Within DFT (PBEsol), ceria (CeO2) (Fm-3m) (+1% (001) biaxial strain) is found to have a volume of 13.3 Å³ per atom. Experiment gives unstrained CeO2 (Fm-3m) a volume of 13.18 Å³/atom (298 K, diffraction).
Within DFT (PBEsol), tetragonal W2IrPt (I4/mmm) is found to have a lowest optical phonon at the zone centre (negative if imaginary) of 104.7 cm⁻¹, a resistivity from phonons at 300 K (in the basal plane) of 11.82 μΩ cm, a resistivity from phonons at 300 K (along c) of 23.33 μΩ cm, an electron-phonon coupling constant λ of 0.641 and an electrons' mean free path at 300 K of 8.403 nm.